Calculated properties

Compound	Symmetry	Case	Method	V/N [Å³ per atom]	measured
monoclinic Cu3In2GaS6	#5	-	DFT-HSE06	21	-
tetragonal Ba2CuS2Br2	#139	-	rev-vdW-DF2	27	-
MgCr2Te4	Fd-3m	-	DFT-r2SCAN	28	-
cubic Nb3Co2Si	#227	spin-paired calculation	DFT-r2SCAN	14	-
orthorhombic AgGaSeS	#24	-	DFT-HSE06	23	-
tetragonal Mg2NiIn8	#123	-	DFT-r2SCAN	23	-
tetragonal K2Zn6O7	#136	-	DFT-r2SCAN	13	K2Zn6O7 (P42nm): volume = 13.20 Å³/atom (diffraction)
orthorhombic RaBaDy4O8	#26	-	PBE0	16	-
orthorhombic TcP3	#62	-	DFT-r2SCAN	15	-
Mg3Ga2Se6	C2	-	DFT-HSE06	26	-
tetragonal BaPt3Si	#99	-	DFT-r2SCAN	20	-
monoclinic YAlSe3	#6	-	r2SCAN+rVV10	28	-
tetragonal Ti2Ta3Mo4	#139	-	DFT-r2SCAN	17	-
tetragonal Sc4Sn2C	#139	-	DFT-r2SCAN	21	-
orthorhombic SrPdCu	#74	-	DFT-r2SCAN	19	-
orthorhombic Ca3Zn2Ge3	#63	-	DFT-r2SCAN	21	-
cubic NiInSb	#216	-	DFT (LDA)	19	-
YBiO3	R3c	-	DFT-HSE06	16	-
triclinic YMo16O44	#1	-	r2SCAN+U	16	-
NiAlTeO6	Pc	-	r2SCAN+U	10	-
orthorhombic Ca2NiPd2	#64	-	DFT-r2SCAN	20	-
Y2ZnTe	R-3m	-	optB86b-vdW	27	-
orthorhombic Cr2SiB2	#65	-	DFT-r2SCAN	9	-
orthorhombic NaTa2Se4	#44	-	DFT-r2SCAN	23	-